With hybrid DFT (HSE06), we obtain for C$_5$H$_5$NS (P2$_1$/c, no. 14) a calculated least direct gap of 3.36 eV and a calculated band gap with spin-orbit coupling of 3.26 eV. Calculations on NaPbCuO$_4$ (Imma, no. 74) with hybrid DFT (HSE06) yield a calculated least direct gap of 1.77 eV, a calculated band gap with spin-orbit coupling of 1.42 eV and a calculated least direct gap with spin-orbit coupling of 1.78 eV. Calculations on Dy$_3$S$_2$Cl$_5$ (Pnma, no. 62) with DFT (r2SCAN) (remark: 4f levels left out) yield a calculated least direct gap of 3.77 eV. Calculations on C18H12N2O4 (P-1) with hybrid DFT (HSE06) yield a calculated least direct gap of 4.24 eV and a calculated band gap with spin-orbit coupling of 4.24 eV. Calculations on Tl$_2$HgBr$_8$ (C2/m, no. 12) with hybrid DFT (HSE06) yield a calculated least direct gap of 2.27 eV, a calculated band gap with spin-orbit coupling of 2.14 eV and a calculated least direct gap with spin-orbit coupling of 2.16 eV. With hybrid DFT (HSE06), we obtain for Be(IO$_3$)$_2$ (C2/c, no. 15) a calculated least direct gap of 4.95 eV, a calculated band gap with spin-orbit coupling of 4.91 eV and a calculated least direct gap with spin-orbit coupling of 4.91 eV. With hybrid DFT (HSE06), we obtain for Sc$_4$C$_2$PH (Cmcm, no. 63) a calculated least direct gap of 0.39 eV, a calculated band gap with spin-orbit coupling of 0.39 eV and a calculated least direct gap with spin-orbit coupling of 0.39 eV. Calculations on (NH$_4$)$_2$CuBr$_4$·2H$_2$O (P4$_2$/mnm, no. 136) with r2SCAN+rVV10 yield a calculated least direct gap of 1.58 eV. Calculations on C$_{13}$H$_{21}$NO$_3$ (P2$_1$, no. 4) with hybrid DFT (HSE06) yield a calculated least direct gap of 4.84 eV and a calculated band gap with spin-orbit coupling of 4.85 eV. Calculations on byströmite (MgSb$_2$O$_6$) with hybrid DFT (HSE06) yield a calculated least direct gap of 3.20 eV, a calculated band gap with spin-orbit coupling of 3.21 eV and a calculated least direct gap with spin-orbit coupling of 3.21 eV. In experiments on it, the optical gap is 4.3 eV (powder, optical). With DFT (r2SCAN), we obtain for LuMnPO (Pmc2$_1$, no. 26) a calculated least direct gap of 0.17 eV. Calculations on Rb$_2$CaCe$_2$Se$_6$ (C2/m, no. 12) with hybrid DFT (HSE06) yield a calculated least direct gap of 2.09 eV and a calculated band gap with spin-orbit coupling of 1.98 eV.